Simulation summary

- Cs2CaHg2Se4 (C2/m): HSE calculated Eg (direct) 1.95 eV, calculated electronic band gap Eg with SOC included 1.81 eV, calculated minimum vertical band gap in the presence of SOC 1.81 eV
- CH₃KN₂O (Pbca): HSE calculated Eg (direct) 6.06 eV, calculated electronic band gap Eg with SOC included 6.06 eV
- Ba₇Cu₃H₁₇ (P31c): r²SCAN mean Bader effective charge QB of Ba 1.43 e, mean Bader effective charge QB of Cu 0.09 e, mean Bader effective charge QB of H -0.60 e
- Sc₅IrPd₄ (P4/mmm): r²SCAN calculated electronic band gap Eg with SOC included 0.00 eV
- Mg8Ni2Rh (C2/m): r²SCAN dNN(Mg–Ni) 2.61 Å, dNN(Mg–Rh) 2.68 Å
- HgInBF₄ (C2/m): r²SCAN band gap Eg neglecting spin-orbit coupling (r2SCAN) 0.95 eV
- rutile-type cobalt difluoride: r²SCAN+U shifted to the HSE06 gap zero-frequency electronic refractive index 1.54, electronic contribution to the dielectric constant 2.38, real refractive index (589 nm) 1.55, long-wavelength birefringence 0.020, Δn at 589 nm 0.020, Abbe number 67 [expt.: refractive index 1.547 (at 589 nm, greatest principal value), electronic permittivity 2.25 (rutile, single crystal, in the basal plane, 300 K, infrared reflectivity)]
- CsTbMgTe₃ (Cmcm): r²SCAN+rVV10 effective mass of holes in the a direction 0.24 mₑ, hole mass parallel to the c-axis 1.5 mₑ, effective mass of holes in the b direction 2.6 mₑ